Simulation summary

## Ag2HgSnTe3S [Cm]
DFT-HSE06 results
theoretical least direct gap: 0.41 eV

## tetragonal MgHgSn₂P₄ [I4̄, #82]
DFT-HSE06 results
theoretical least direct gap: 1.36 eV

## y-Y₂Si₂O₇
DFT-HSE06 results
theoretical least direct gap: 7.20 eV
density: 4.06 g/cm³
energy above competing phases: 11 meV/atom
experiment: Y2Si2O7 (phase not stated): density 4.06 g/cm³

## monoclinic Cu₂HgGeTeS₃ [Cm, #8]
DFT-HSE06 results
theoretical least direct gap: 0.85 eV

## Cu2CdGeTe3S [Cm]
DFT-HSE06 results
theoretical least direct gap: 0.77 eV

## cubic SrGeO₃ [Pm3̄m, #221]
DFT-HSE06 results
theoretical least direct gap: 2.80 eV
theoretical band gap with spin-orbit coupling: 2.08 eV
density: 6.32 g/cm³
energy above competing phases: 123 meV/atom
experiment: smallest direct gap 3.5 eV (cubic perovskite), band gap 2.7 eV (cubic perovskite); SrGeO3 (triclinic, P-1): density 4.47 g/cm³ (direct density measurement)

## orthorhombic SrMgGe [Pnma, #62]
DFT-r2SCAN results
theoretical least direct gap: 0.32 eV

## chalcopyrite CuBSe2 [I-42d]
DFT-HSE06 results
theoretical least direct gap: 2.38 eV
density: 5.68 g/cm³
energy above competing phases: -8 meV/atom

## mullite-type Bi₂Al₄O₉
DFT-HSE06 results
theoretical least direct gap: 4.07 eV
theoretical band gap with spin-orbit coupling: 3.90 eV

## Aurivillius-phase Bi₂W₂O₉ [Pbcn, #60]
DFT-HSE06 results
theoretical least direct gap: 3.54 eV

## monoclinic AgIn₄AlSe₈ [P2, #3]
r2SCAN+rVV10 results
theoretical least direct gap: 0.81 eV

## monoclinic BaPt₄As₆ [C2/c, #15]
DFT-HSE06 results
theoretical least direct gap: 0.65 eV
theoretical band gap with spin-orbit coupling: 0.64 eV

## monoclinic AgCdInS₃ [Cm, #8]
HSE06+D3 results
theoretical least direct gap: 1.32 eV
theoretical band gap with spin-orbit coupling: 1.32 eV
density: 4.97 g/cm³
energy above competing phases: 16 meV/atom

## tetragonal In₂AlSb₃ [I4̄m2, #119]
DFT-HSE06 results
theoretical least direct gap: 0.93 eV
theoretical band gap with spin-orbit coupling: 0.69 eV

## tetragonal CdBeSe₂ [I4̄2d, #122]
DFT-HSE06 results
theoretical least direct gap: 2.81 eV
theoretical band gap with spin-orbit coupling: 2.70 eV

## tetragonal Zr₃GeO₈ [I4̄2m, #121]
DFT-HSE06 results
theoretical least direct gap: 5.92 eV
theoretical band gap with spin-orbit coupling: 5.72 eV

## monoclinic Na₃BiO₄ [P2/c, #13]
DFT-HSE06 results
theoretical least direct gap: 2.76 eV
theoretical band gap with spin-orbit coupling: 2.65 eV
experiment: band gap 2.61 eV (monoclinic, powder)

## tetragonal Sr₂OTe [P4/nmm, #129]
DFT-HSE06 results
theoretical least direct gap: 1.98 eV
theoretical band gap with spin-orbit coupling: 1.90 eV

## calcite-type InBO3 [R-3c]
DFT-HSE06 results
theoretical least direct gap: 5.21 eV
density: 5.50 g/cm³
energy above competing phases: -81 meV/atom

## monoclinic FeTi₂O₅ [C2/c, #15]
DFT-HSE06 results
theoretical least direct gap: 1.89 eV

## Sr3Ga2O6 [R-3c]
DFT-HSE06 results
theoretical least direct gap: 4.57 eV
theoretical band gap with spin-orbit coupling: 4.56 eV
density: 4.65 g/cm³
energy above competing phases: 20 meV/atom

## ilmenite-type CaSnO₃
DFT-HSE06 results
theoretical least direct gap: 5.08 eV
theoretical band gap with spin-orbit coupling: 4.80 eV
experiment: band gap 4.4 eV (powder, optical absorption)

## orthorhombic Ba₃InAs₃ [Pnma, #62]
DFT-HSE06 results
theoretical least direct gap: 1.07 eV
theoretical band gap with spin-orbit coupling: 0.99 eV

## trigonal MgBe₄Te₅ [P3m1, #156]
r2SCAN+rVV10 results
theoretical least direct gap: 2.52 eV